Within PBEsol, Rb5RhSO2 (P4/mmm) is found to have an atomic volume of 30.8 Å3/atom.

BaAl2Ga2O7 (P63/m) (P = 4.5 GPa) was studied in r2SCAN, where its bulk modulus B equals 179 GPa.

V4C2InSn (P-6m2) was studied in LDA (remark: doubtful: the average over energy may be far from the value at the Fermi level itself, and can even change the other way), where its N(E) within ~0.2 eV of E_F equals 0.768 states/eV per atom.

Within optPBE-vdW, 211 MAX phase Ti2AlC (under biaxial strain of +3% in the (10-10) plane) is found to have an atomic volume of 14.8 Å3/atom.

Within evGW0@r2SCAN, Na2MnSiSe4 (P-4) (under biaxial strain of +1% in the (100) plane) is found to have a computed energy band gap of 3.34 eV.

Within rSCAN, Cd4ScAlO7 (P63/mmc) (remark: doubtful: it includes the strain energy of another functional's geometry) is found to have a ΔE_f of -2.01 eV/atom.

Within PBEsol, InGa2Al3P6 (P3m1) is found to have a lowest optical phonon frequency at Γ (imaginary shown as negative) of 42.12 cm-1.

Within HSE06, Ba2TaO4 (I4/mmm) is found to have a ΔE_f of -2.83 eV/atom.

Within LDA, Ag2CoI4 (P-42m) (parallel spin configuration) is found to have a largest local spin magnetic moment μ_spin of 2.230 μB.

Ga3AlNAs3 (Pmm2) was studied in PBEsol, where its atomic volume equals 19.1 Å3/atom.

PbZn2O3 (Immm) (P = 10 GPa) was studied in HSE06, where its longest Zn–X distance (X = first-shell neighbor) equals 2.091 Å and its relative change in volume ΔV/V_0 equals -6.245 %.

Within r2SCAN, SrRuAl2 (Cmcm) (lattice fixed to that of SrNiAl2) is found to have a N(E) within ~0.2 eV of E_F of 0.616 states/eV per atom.

CaCu4As2 (R-3m) (+3.6% shear, axes [11-20] and [1-100]) was studied in WC, where its N(E) within ~0.2 eV of E_F equals 0.220 states/eV per atom.

CuAlSiO4 (I-4) was studied in rMGGAC, where its computed energy band gap equals 1.12 eV.

FeCo9Ni2 (P3m1) was studied in PBEsol, where its second-order elastic constant C13 equals 123.3 GPa, its second-order elastic constant C33 equals 443.9 GPa, its second-order elastic constant C44 equals 91.05 GPa, its largest local spin magnetic moment μ_spin equals 2.274 μB, its ν_VRH equals 0.301 and its isotropic aggregate V_P equals 6.361 km s⁻¹.

Within PBEsol, TiNbPt14 (P-1) is found to have a ΔE_f of -0.43 eV/atom.

Within PBEsol, TiMo6Cr (Cmmm) (remark: without LO-TO splitting) is found to have a maximum zone-center phonon frequency (no LO-TO splitting) of 315 cm-1.

Within PBEsol, CaSn2S3 (P-3m1) is found to have a lowest optical phonon frequency at Γ (imaginary shown as negative) of 58.10 cm-1.

Within PBEsol, PdLi4 (Immm) is found to have an atomic volume of 15.7 Å3/atom.

Within PBEsol, FeIn2S4 (iron indium sulfide) (I-4) is found to have a N(E) within ~0.2 eV of E_F of 0.523 states/eV per atom, a spin polarisation in the vicinity of the Fermi level of -100 % and a largest local spin magnetic moment μ_spin of 3.080 μB.

CoPt4 (I4/mmm) (alternating spin-up and spin-down (001) planes) was studied in r2SCAN, where its magnetization M equals 0.00 μ_B/atom.

Within r2SCAN, Ni2Te3 (R-3) is found to have a N(E) within ~0.2 eV of E_F of 0.537 states/eV per atom.

Hf3RuCo2 (P-3m1) was studied in PET-OMat-S (machine-learned potential), where its lowest optical phonon frequency at Γ (imaginary shown as negative) equals 69.31 cm-1.

Within HSE06+D3, C2H2N2O (Pnma) (P = 4 GPa) is found to have a lattice constant a of 8.375 Å, a cell parameter along the b axis of 4.612 Å, a unit-cell edge length c of 6.796 Å, a density of 1.772 g/cm^3, an average nearest-neighbour interatomic distance of 1.117 Å and a shortest C–neighbor distance in the first coordination shell of 1.148 Å. As measured, C2H2N2O (Pnma) has a = 8.519, b = 5.427, c = 7.235 Å (single crystal, 293 K, single-crystal X-ray diffraction, on the paper's own axes).